Formula	Space group	System	Functional	Remark	Result	measured
Sn₉As₆OS₂(132)	#8	-	DFT (r2SCAN)	on the Sn5As2S2 side of (132), with the saddle 0.24 eV below the gas	barrier to splitting gaseous H2O in r2SCAN 0.00 eV	-
LiMnFeO₄	#91	-	r2SCAN+U	-	volume 10.1 Å³ per atom	-
Ti₃TaVO₁₁	#11	-	r2SCAN+rVV10	-	volume 11.6 Å³ per atom	-
SrTa₆O₁₆	#38	-	DFT (r2SCAN)	-	formation energy -3.17 eV per atom	-
Y15Ga3TeS11	P1	(11-3) surface	DFT (r2SCAN)	on the first side of (11−3), N next to Y, H to Ga and Y	barrier to splitting adsorbed NH3 in r2SCAN 0.87 eV; transition-state energy for splitting NH3 in r2SCAN -0.17 eV	-
C₁₇H₂₃(0001)	#147	-	r2SCAN+rVV10	-	ionization energy 3.40 eV	-
Ba₂CaB₂N₄(022̄1)	#166	-	DFT (r2SCAN)	perhaps lowered by a distortion	surface energy 1.03 J/m²	-
Sc₃ZrAs₄	#221	-	DFT (r2SCAN)	-	formation energy -1.53 eV per atom	-
BaTi₃Sb₄	#69	-	r2SCAN+rVV10	-	shear modulus 38 GPa; Young's modulus 94 GPa	-
MgMo3Te4	P-1	-	hybrid DFT (HSE06)	-	calculated least direct gap 1.50 eV; calculated band gap with spin-orbit coupling 1.30 eV	-
BiAlWO₆	#159	-	DFT (r2SCAN)	-	magnetic moment 0.00 μB per atom	-
Cu₅S₃	#166	-	DFT (PBEsol)	-	formation energy -0.14 eV per atom	-
KBaMg2AgAs3	P63mc	-	DFT (PBEsol)	-	magnetic moment 0.00 μB per atom	-
Hf₃Sn₂B₃	#74	-	DFT (r2SCAN)	-	density 10.41 g/cm³; energy above competing phases 178 meV/atom; cohesive energy 6.10 eV/atom; states at Fermi level 0.37 per eV per atom	-
Ba₂MnO₃	#62	-	r2SCAN+U	-	shear modulus 35 GPa; Young's modulus 92 GPa	-
Au₇SnRuSb₇F₄₈	#1	-	r2SCAN+rVV10	-	calculated band gap 0.73 eV	-
rock-salt BaO	Fm-3m	-	DFT (r2SCAN)	-	electrons' distance to the next band at their edge 4.23 eV; holes' least distance to the next band, among the states near their edge 0.14 eV; hole mass in the lightest direction 1.05 mₑ; hole mass in the heaviest direction 1.05 mₑ; distance from the holes' edge to the other spin's 0.00 eV; holes' distance to the next band at their edge 0.23 eV	-
Co₃Ir₄Al(112)	#123	-	RPBE	-	adsorption energy of H by RPBE -0.43 eV; adsorption energy of OH by RPBE 0.16 eV; adsorption energy of H less that of OH by RPBE -0.59 eV	-
SrSn₂Bi	#166	-	r2SCAN+rVV10	-	volume 30.3 Å³ per atom	-
HfZrAs	#139	-	DFT (r2SCAN)	-	volume 19.5 Å³ per atom	-
LiYTe₅	#63	-	DFT (r2SCAN)	-	calculated band gap 0.00 eV	-
CuNbO3	C2/m	-	r2SCAN+rVV10	or more	electron mass in the heaviest direction 50 mₑ	-
sigma-phase W₂Re₃	-	-	DFT (r2SCAN)	-	volume 15.4 Å³ per atom	-
monoclinic SrAl₂O₄	-	-	hybrid DFT (HSE06)	-	calculated least direct gap 6.09 eV	optical gap = 6.5 eV (onset of fundamental absorption in VUV spectra)
Lu₃ScO₆	#148	ion: Cu, by: interstitial, directions: 1	a search for hops corrected in HSE06 (with a learned potential, which alone relaxed some or all structures)	-	migration barrier for interstitial Cu along the easiest path, by HSE06 1.53 eV	-
fluorite-type MgF2	Fm-3m	-	DFT (r2SCAN)	-	formation energy -3.68 eV per atom	MgF2 (rutile, P42/mnm): formation enthalpy = -1124 kJ/mol
Mn(NO₃)₂	#205	-	r2SCAN+rVV10	-	formation energy -0.73 eV per atom	Mn(NO3)2 (phase not stated): formation enthalpy = -576 kJ/mol, or -0.663 eV/atom (298 K)
Ti₂Mo₇CuGe₅C₆	#157	-	DFT (r2SCAN)	-	formation energy -0.21 eV per atom	-
BiAl(BO₃)₂	#163	-	DFT (r2SCAN)	-	formation energy -2.48 eV per atom	-
CsLuSc₂Zr₂N₆	#164	-	DFT (r2SCAN)	-	magnetic moment 0.00 μB per atom	-
Ba₂PdPt	#11	-	DFT (r2SCAN)	-	density 7.97 g/cm³; energy above competing phases 19 meV/atom; cohesive energy 4.19 eV/atom; states at Fermi level 0.13 per eV per atom	-
Er₃Zn₄Si₄	#187	-	DFT (r2SCAN)	-	volume 18.7 Å³ per atom	-